Calculations on Na4I3Cl in Pm-3m with PBEsol yield an average volume per atom of 31 Å³ per atom.
Calculations on marcasite RuP2 with PBEsol yield an average volume per atom of 14 Å³ per atom. In experiments on it, the volume is 14.42 Å³/atom (diffraction).
With PET-OMat-S (machine-learned potential), we obtain for Y2ScAlN4 in #166 a wavenumber of the lowest-lying optical phonon at the Brillouin zone centre (negative if imaginary) of 97.85 cm⁻¹, a directionally averaged lattice thermal conductivity κL at 300 K of 4.653 W m⁻¹ K⁻¹, a lattice contribution to the thermal conductivity normal to the c axis at 300 K of 5.002 W m⁻¹ K⁻¹, a c-axis lattice thermal conductivity at 300 K of 3.956 W m⁻¹ K⁻¹ and an average κL at 300 K (isotopically pure) of 4.654 W m⁻¹ K⁻¹.
With LDA, we obtain for Li2CAs2 in #139 (remark: doubtful) a CBM effective mass of 0.26 mₑ.
With EAM (force field), we obtain for CoAl5 in #10 a G_VRH of 40.23 GPa, a Young's modulus (Voigt–Reuss–Hill average) of 105.3 GPa, a νH of 0.309, a longitudinal sound velocity vl (polycrystalline) of 6.500 km/s, a polycrystalline transverse sound velocity of 3.419 km/s and a ΘD (elastic) of 455.7 K.
Calculations on SiGeO4 in #65 with SevenNet-0 (machine-learned potential) yield an average volume per atom of 9 Å³ per atom.
With PBEsol, we obtain for WSiC2 in #115 an elastic stiffness constant C13 of 177.8 GPa, an elastic stiffness constant C33 of 359.5 GPa, an elastic stiffness constant C44 of 71.05 GPa, a direction-averaged Drude plasma frequency of 5.747 eV, a ħω_p,ab of 5.964 eV and a ħω_p,c of 5.288 eV.
With MS2, we obtain for SiSn in P-6m2 (+1.5% biaxial strain in the (0001) plane) an energy relative to the unstrained structure of 5.804 meV atom⁻¹ and an average in-plane stress (σxx + σyy)/2 (tensile > 0) of 2.255 GPa.
With PBEsol, we obtain for TiMoAl2 in #139 an average volume per atom of 15 Å³ per atom.
With PBEsol, we obtain for α-BeSO4 (+2.4% biaxial strain in the (001) plane) an a of 4.636 angstrom, a length of lattice vector c of 6.840 angstrom, a density of 2.373 g/cm³, a mean nearest-neighbor separation of 1.506 angstrom, a shortest O–X distance (X in the first shell) of 1.482 angstrom and a longest O–neighbour distance in the first coordination sphere of 1.626 angstrom. Experiment gives unstrained BeSO4 (tetragonal, I-4) a = 4.493, c = 6.894 Å and a density of 2.5 g/cm³ (298 K).
Calculations on ScAlN2 in P-4m2 with PBE yield an average volume per atom of 13 Å³ per atom.
Calculations on vacancy-ordered double perovskite Rb2PdBr6 in Fm-3m with WC yield an average volume per atom of 31 Å³ per atom. Experimentally, Rb2PdBr6 (Fm-3m) has a volume of 27.94 Å³/atom (diffraction).
With PBEsol, we obtain for GaAlSb2 in #166 an average DOS within approximately ±0.2 eV of the Fermi level of 0.536 states/eV per atom and a mean magnitude of the group velocity on the Fermi surface of 9.013 10⁵ m/s.
Calculations on zinc-blende CdTe in F-43m (+0.8% uniaxial strain along [110]) with Stillinger-Weber (force field) yield an energy relative to the unstrained structure of 0.274 meV atom⁻¹ and a stress along the uniaxial loading direction (positive for tension) of 0.317 GPa.
With PBEsol, we obtain for MgZnSSe in #156 (-0.5% biaxial strain in the (0001) plane) an average volume per atom of 22 Å³ per atom.
With PBEsol, we obtain for In in Cmce a density of 6.730 g/cm³, a mean nearest-neighbor separation of 2.840 angstrom, an a of 5.165 angstrom, a b-axis lattice constant of 8.699 angstrom, a length of lattice vector c of 5.044 angstrom and an In-site bond length averaged over the 7 nearest neighbours of 3.051 angstrom. As measured, In (A6, I4/mmm) has a density of 7.31 g/cm³ (298 K).
Calculations on fluorite-type LuH2 with PBEsol yield an average DOS within approximately ±0.2 eV of the Fermi level of 0.191 states/eV per atom, a mean magnitude of the group velocity on the Fermi surface of 7.204 10⁵ m/s, a direction-averaged Drude plasma frequency of 5.139 eV and a ρ0λ averaged over transport directions of 13.71 10⁻¹⁶ Ω m².
With PBE, we obtain for rock-salt SrO in Fm-3m an average volume per atom of 18 Å³ per atom. When it is measured, the volume is 17.18 Å³/atom (diffraction).
Calculations on AgCuAl2 in P4/mmm with EAM (force field) (remark: doubtful: it relaxed to a cell whose proportions differ from the given one's by over 8%) yield a wavenumber of the lowest-lying optical phonon at the Brillouin zone centre (negative if imaginary) of 119.2 cm⁻¹.
With rev-vdW-DF2, we obtain for TaVC in P3m1 an average DOS within approximately ±0.2 eV of the Fermi level of 0.375 states/eV per atom and a mean magnitude of the group velocity on the Fermi surface of 2.622 10⁵ m/s.
Calculations on A15 V3Si in Pm-3n with LAK yield an average DOS within approximately ±0.2 eV of the Fermi level of 1.333 states/eV per atom.
With PBEsol, we obtain for layered LiRhO2 in #166 an a of 3.047 angstrom, a length of lattice vector c of 13.90 angstrom, a density of 6.325 g/cm³, a mean nearest-neighbor separation of 2.079 angstrom and a mean Li–neighbor distance (6 nearest neighbors) of 2.166 angstrom. Experiment gives it a = 3.018, c = 14.2 Å (powder).
Calculations on rock-salt CaTe in Fm-3m (at 8 GPa) with PBEsol+D3(BJ)+SOC yield a theoretical energy gap of 0.4 eV. When CaTe (Fm-3m) at ambient pressure is measured, the optical gap is 4.1 eV.
Calculations on rock-salt CaSe in Fm-3m (+2.25% uniaxial strain along [001], other dimensions held) with GW (G0W0 from PBE) yield a theoretical minimum direct energy gap of 4.644 eV. In experiments on unstrained CaSe (Fm-3m), the smallest direct gap is 4.9 eV.
With PBEsol, we obtain for rock-salt NbC in #225 an elastic stiffness constant C44 of 181.7 GPa, a νH of 0.219, a longitudinal sound velocity vl (polycrystalline) of 8.837 km/s, a polycrystalline transverse sound velocity of 5.299 km/s and a ΘD (elastic) of 784.8 K. In the lab, it shows a C44 of 150 GPa (rock salt, single crystal), a Poisson's ratio of 0.22 (cubic, 293 K) and a Debye temperature of 742 K (from elastic constants, per gram-atom basis, average or preferred value).
With PBEsol, we obtain for TaNbB2 in #123 an average volume per atom of 12 Å³ per atom.
With PBE+D3(BJ), we obtain for brucite-type CdH2O2 a CBM effective mass of 0.31 mₑ.
With PBEsol, we obtain for Li2CN2 in I4/mmm (-1% uniaxial strain along [001]) a strain averaged over the two transverse directions of 0.467 %.
With PBE, we obtain for CdZn2Se2Te in P3m1 a CBM effective mass of 0.07 mₑ.
With r2SCAN, we obtain for TaTiMoP3 in #156 (remark: without LO-TO splitting) a highest-frequency Γ mode without LO–TO splitting of 401 cm⁻¹.
With PBE, we obtain for CdMgTe2 in #160 a hole effective mass (harmonic mean over directions) of 0.263 mₑ.
With PBEsol, we obtain for Zr2HfCN2 in #139 an average volume per atom of 12 Å³ per atom.